Simulation summary

With PBEsol+DMFT, we obtain for PtMn$_{2}$Ge (space group P4/mmm) a largest paramagnetic-state d-shell local moment at long times of 3.470 μ_B and a largest unscreened (instantaneous) d-shell local moment of 3.644 μ_B.
With DFT (PBEsol), we obtain for Mg3GeO (space group Imma) a heat of formation of -1.12 eV/atom.
With DFT-LDA, we obtain for CdBeSi$_{2}$P$_{4}$ (space group I$\bar{4}$) a V/N of 18.2 Å3/atom.
Calculations on Ga2Te4S (space group C2/m) with r²SCAN+D3(BJ) (remark: doubtful: the cell and its end members may not have kept one structure) yield an excess enthalpy over a mechanical mixture of C2/m Ga$_{2}$Te$_{5}$ and C2/m Ga$_{2}$S$_{5}$ of 120.2 meV per atom.
With r²SCAN+D3(BJ)+SOC, we obtain for Cd$_{2}$OS (space group P3m1) (under 2 GPa) a V/N of 19.7 Å3/atom.
Calculations on ZrGe (space group Cmcm) with r2SCAN meta-GGA yield a mean density of states in a window of roughly ±0.2 eV centred on E$_{F}$ of 0.335 states/eV per atom, a mean carrier speed at the Fermi energy of 4.075 10⁵ m/s, a direction-averaged Drude plasma frequency of 3.374 eV, a directionally averaged resistivity–mean free path product of 24.46 10⁻¹⁶ Ω m² and an energy relative to the Fm$\bar{3}$m phase of -9.16 meV per atom.
Calculations on Sc$_{2}$SeP (space group R$\bar{3}$m) with r2SCAN meta-GGA yield a mean density of states in a window of roughly ±0.2 eV centred on E$_{F}$ of 0.388 states/eV per atom, a mean carrier speed at the Fermi energy of 5.609 10⁵ m/s, a direction-averaged Drude plasma frequency of 4.418 eV, an in-plane Drude plasma frequency of 4.828 eV, a ħω_p,c of 3.455 eV and a directionally averaged resistivity–mean free path product of 15.67 10⁻¹⁶ Ω m².
Calculations on Rb2CsKAg4S4 (space group C2/m) with HSE06 hybrid DFT yield a calculated minimum direct band gap of 1.335 eV.
Calculations on SrSiN$_{2}$ (space group I$\bar{4}$2d) with DFT (PBEsol) yield a m$_{e}$* of 1.03 m_0.
With AM05, we obtain for GaBa$_{3}$O (space group Pm$\bar{3}$m) a V/N of 31.0 Å3/atom.
With DFT-LDA, we obtain for BaCdOSe (space group P63mc) (-0.75% biaxial strain in the (0001) plane) a static dielectric constant κ of 11.3.
With r²SCAN+rVV10, we obtain for Ti5S2Se6Te2 (space group P3m1) (+1% biaxial strain in the (0001) plane) a mean density of states in a window of roughly ±0.4 eV centred on E$_{F}$ of 0.380 states/eV per atom, an E$_{strain}$ of 1.828 meV per atom and a ⟨σ$_{∥}$⟩ (tension positive) of 1.253 GPa.
Calculations on InLuOSe$_{2}$ (space group P4/nmm) with r2SCAN meta-GGA yield a G$_{VRH}$ of 33.41 GPa, a Hill Young's modulus E$_{H}$ of 88.18 GPa, a C$_{11}$ of 144.3 GPa, a C$_{12}$ of 49.28 GPa and a C$_{13}$ of 57.10 GPa.
With HSE06 hybrid DFT, we obtain for Ti5Cu (space group Cmmm) (on the lattice of V5Cu) a lowest Γ-point phonon frequency excluding acoustic modes (imaginary reported as negative) of -57.61 cm-1.
Calculations on CaAuLi (space group Imm2) with DFT (PBEsol) (remark: without LO-TO splitting) yield a top zone-centre optical mode of 369 cm-1.
Experimentally, ZnBaSi (P63/mmc) has a volume of 26.90 Å³/atom (diffraction). Calculations on ZnBaSi (space group P6$_{3}$/mmc) with MACE-MPA-0 (machine-learned potential) yield a V/N of 27.4 Å3/atom.